First-principles data

Within PBE, intermetallic Ir2RhNiAl4 (P4mm, #99) (biaxially strained by +2.25% in the (001) plane) is found to have a volume of 13.5 Å³/atom.
Within PBEsol, PbSnO3 (I4/m) (-1% biaxial strain in the (001) plane) is found to have a strain normal to the (001) plane of 0.710 %.
intermetallic PtCu (P4/mmm, #123) was studied in PBE, where its computed band gap equals 0.00 eV.
Within r2SCAN+rVV10, wurtzite AlP (P63mc, #186) is found to have a lowest optical phonon at the zone centre (negative if imaginary) of 109.4 cm⁻¹.
Within r2SCAN, S4Se4Sn3Ti (C2/m, #12) (biaxially strained by +3% in the (010) plane) is found to have a volume of 25.6 Å³/atom.
GeSiAs2Cl2 (C2) (+2.25% biaxial strain in the (001) plane, other dimensions held) was studied in GLLB-SC, where its computed band gap equals 1.80 eV.
intermetallic PdAgCuBi (P3m1, #156) was studied in PBEsol (remark: doubtful), where its mean Fermi velocity equals 7.408 10⁵ m/s.
Within r2SCAN, tetragonal CsO2 (at 2 gigapascals) is found to have a lowest optical phonon at the zone centre (negative if imaginary) of 161.3 cm⁻¹.
LaTiPb (P63/mmc) was studied in PBEsol, where its formation energy equals -0.20 eV/atom.
lead hafnium titanium oxide (Pb2HfTiO6) (R3m, #160) was studied in MACE-MPA-0 (machine-learned potential), where its volume equals 13.7 Å³/atom.
Within PBE, SSe3SnZr (P3m1, #156) (+2% biaxial strain parallel to (0001), zero out-of-plane strain) is found to have a computed smallest direct gap of 1.002 eV.
calcium cadmium zinc oxide (CaCdZn2O4) (Amm2, #38) (biaxially strained by +1.5% in the (010) plane) was studied in PBEsol, where its computed band gap equals 0.73 eV.
Within Stillinger-Weber (force field), Cd6S2Se3Te (P31m, #157) is found to have a volume of 27.6 Å³/atom.
Within PBEsol, cotunnite HfO2 (Pnma) is found to have an electron effective mass of 0.87 m_e.
Within r2SCAN, GeSi3 (C2/m, #12) is found to have a volume of 20.7 Å³/atom.
Within PBEsol, Hf2TiO6 (Immm) is found to have a volume of 10.1 Å³/atom.
As measured, PbSe (clausthalite, Fm-3m) has a formation enthalpy of -100 kJ/mol (298.15 K). lead selenide (PbSe) (Cmcm, #63) was studied in PET-MAD-S 1.6 (machine-learned potential) (remark: doubtful: it includes the strain energy of another functional's geometry), where its formation energy equals -0.64 eV/atom.
C2HfN2Ti3 (Pmm2, #25) was studied in PET-OMat-S (machine-learned potential), where its formation energy equals -1.38 eV/atom.
KLiMoCl6 (F-43m) was studied in SevenNet-l3i5 (machine-learned potential), where its lowest optical phonon at the zone centre (negative if imaginary) equals -201.2 cm⁻¹.
Within PBE+D3(BJ), barium chloride (BaCl2) (Pnma, #62) (-3.6% biaxial strain parallel to (001), zero out-of-plane strain) is found to have a computed band gap of 4.75 eV.
fluorite-type CoSi2 (Fm-3m, #225) (uniaxially strained by +3% along [111]) was studied in LDA (VWN), where its density of states within about 0.2 eV of the Fermi level equals 0.366 states/eV per atom and its mean Fermi velocity equals 7.057 10⁵ m/s.
Measurements on CoS2 (pyrite type, Pa-3) at ambient pressure find an ordered moment of 0.9 μB (for Co, neutron diffraction and NMR). Within PBE, pyrite CoS2 (at 3 gigapascals) is found to have a density of states within about 0.4 eV of the Fermi level of 0.573 states/eV per atom, a spin polarisation near the Fermi level of 21.33 % and a largest spin moment on one atom of 0.655 μB.
barium zirconium titanium oxide (Ba2ZrTiO6) (P4/mmm, #123) (biaxially strained by -2% in the (110) plane) was studied in r2SCAN, where its volume equals 13.4 Å³/atom.
Measurements on unstrained CSi (3C (zinc blende), F-43m) find a highest zone-centre phonon of 797.5 cm⁻¹ (292 K, FTIR reflectance). 3C-CSi (biaxially strained by -3% in the (001) plane) was studied in non-SCC DFTB (tight binding) (remark: without LO-TO splitting), where its highest zone-center phonon equals 892 cm-1.
lithium gallium tantalum phosphide (LiGaTaP3) (Ama2, #40) (at the lattice parameters of LiAlTaP3) was studied in PBEsol, where its density of states within about 0.4 eV of the Fermi level equals 0.340 states/eV per atom.
Within PBEsol, indium gallium telluride (InGaTe2) (I222, #23) (biaxially strained by +1.2% in the (001) plane) is found to have an energy relative to the unstrained cell of 1.406 meV/atom and a mean in-plane stress, positive in tension of 0.744 GPa.
An atomically thin sheet of iron sulfide (FeS) was studied in r2SCAN (remark: without LO-TO splitting), where its highest zone-center phonon equals 424 cm-1.
Sr2TiMnTe6 (P-3m1) was studied in MACE-MPA-0 (machine-learned potential), where its volume equals 31.1 Å³/atom.
Ga4Se3Te (P3m1, #156) (uniaxially strained by +1% along [0001]) was studied in SevenNet-0+D3(BJ) (machine-learned potential), where its volume equals 26.1 Å³/atom.
Within PET-OMat-S+D3(BJ) (machine-learned potential), YLuAl2O6 (P-3m1) (at 10 GPa) is found to have a volume of 10.9 Å³/atom.
Within PBE, As2In4PSb (Amm2, #38) (uniaxially strained by +0.8% along [010]) is found to have an energy relative to the unstrained cell of 0.398 meV/atom and a uniaxial stress, positive in tension of 0.519 GPa.
magnesium cadmium mercury sulfide (MgCd2Hg3S6) (P3m1, #156) was studied in SevenNet-l3i5 (machine-learned potential), where its shear modulus (Hill average) equals 14.90 GPa, its Young's modulus (Hill average) equals 40.68 GPa, its elastic constant C11 equals 74.86 GPa, its elastic constant C12 equals 40.99 GPa, its elastic constant C13 equals 35.41 GPa and its elastic constant C33 equals 77.17 GPa.